Computed values

Compound; Space group; System; Method; V/N [A^3/atom]; measured
Al8P4As3Sb; P3m1; -; r2SCAN-L; 22.2; -
monoclinic TiTa2Nb2; C2/m; -; PET-OMAD-S (machine-learned potential); 17.3; -
Hg2Zn4S3Se3; P3m1; -; r²SCAN; 23.2; -
cubic LaYAuPd; F-43m; -; SCAN; 23.7; -
FeSi2; Fm-3m; -; PBEsol; 12.8; FeSi2 (P4/mmm): volume 12.47 Å³/atom (diffraction)
tetragonal Mg6LaZr; P4/mmm; -; r2SCAN-L; 23.6; -
rhombohedral ordered Sr0.5Ca0.5O; R-3m; -; revTPSS; 15.6; -
GaPO4; F-43m; -; PBEsol; 18.8; GaPO4 (P3121): volume 12.60 Å³/atom (173 K, diffraction)
CaMgZn2Bi2N6; P1; -; PBEsol; 14.8; -
rhombohedral BiSbIn2O6; R3; -; HSE06; 15.3; -
tetragonal Ce4Mn4SiGe3; I4mm; P = 15 GPa; r²SCAN; 16.8; -
ZnAl2SiO6; R3; -; MACE-MPA-0 (machine-learned potential); 9.0; -
Zr2Ti3VC6; P4/mmm; -; r²SCAN; 11.0; -
trigonal LiRhTe2; P-3m1; -; optB86b-vdW; 21.3; -
tetragonal Mg2CdZnO4; P-4m2; P = 8 GPa; PBEsol; 12.1; -
trigonal InB2AsSb2; P3m1; -; r²SCAN; 21.6; -
tetragonal W2IrPt; I4/mmm; -; OFR2; 14.9; -
CoAg3C6N6; P-31m; -; r²SCAN; 17.8; -
tetragonal AgIn2; P4/mmm; -; r2SCAN-L; 23.6; AgIn2 (I4/mcm): volume 22.17 Å³/atom (diffraction)
Ag2CdSiS4; Pmn21; -0.8% biaxial strain in the (010) plane; PET-OMAD-S+D3(BJ) (machine-learned potential); 20.6; -
VFeF6; R-3; -2% biaxial strain in the (0001) plane; MACE-MPA-0 (machine-learned potential); 14.5; -
ottemannite (Sn2S3); -; +1.5% axial strain in the [010] direction; HSE06; 25.3; unstrained Sn2S3 (Pnma): volume 23.34 Å³/atom (diffraction)
tetragonal MgCdGe2As4; I-4; -; PBEsol; 24.8; -
orthorhombic CaLuRh2; Cmmm; -; r2SCAN+D3(BJ)-ATM; 18.9; -